First-principles data

| compound | space group | measured | theory | remark | enthalpy of formation [eV atom⁻¹] |
|---|---|---|---|---|---|
| σ-nickel(II) pyrophosphate | P2₁/c | - | GGA-PBEsol | not the ground state | -1.67 |
| Ti2Ni3 | Cmcm | - | HSE | doubtful: it includes the strain energy of another functional's geometry | -0.40 |
| trigonal TiZrAs₂ | P3̄m1 | - | SevenNet-l3i5 (machine-learned potential) | - | -1.03 |
| tetragonal La₄AsTe₃ | I4/mmm | - | DFT-LDA | doubtful: it includes the strain energy of another functional's geometry | -1.60 |
| hexagonal vanadium digermanide | P6₂22 | - | BEEF-vdW | doubtful: it includes the strain energy of another functional's geometry | -0.11 |
| tetragonal Mo₄VSi₁₀ | I4/mmm | - | optB88-vdW | doubtful: it includes the strain energy of another functional's geometry | -0.31 |
| ZrTaCo3Ni | R3m | - | WC | doubtful: it includes the strain energy of another functional's geometry | -0.28 |
| SrZnAsF | P4/nmm | - | vdW-DF-C09 | doubtful: it includes the strain energy of another functional's geometry | -2.03 |
| monoclinic MgSrBaSi₂O₇ | P2₁ | - | GGA-PBEsol | - | -3.08 |
| tetragonal LuLiS₂ | I4₁/amd | - | GGA-PBEsol | - | -1.88 |
| rhombohedral Ti₃Hf₄C₂N₅ | R3m | - | HSE | - | -1.58 |
| monoclinic zinc diarsenide | - | formation enthalpy -73.61 kJ/mol, or -0.2543 eV/atom (emf of a molten-salt cell) | GGA-PBEsol | - | -0.10 |